{"compound": "AlFeO3", "space_group": "R-3c", "method": "PET-OMat-S (machine-learned potential)", "atomic volume [A^3/atom]": 10.5, "expt.": "AlFeO3 (Pna21): volume 9.85 Å³/atom (298 K, diffraction)"}
{"compound": "Pd2AgY3Si2Ge", "space_group": "Amm2", "system": "+1% uniaxial strain along [100]", "method": "PBEsol", "atomic volume [A^3/atom]": 18.8}
{"compound": "MnFe5GeGa", "space_group": "Amm2", "system": "+0.5% uniaxial strain along [010]", "method": "HSE06", "remark": "doubtful", "atomic volume [A^3/atom]": 13.6}
{"compound": "Al2YLaO6", "space_group": "Pmma", "system": "Pmma order with 33% unlike pairs", "method": "PBEsol", "atomic volume [A^3/atom]": 10.5}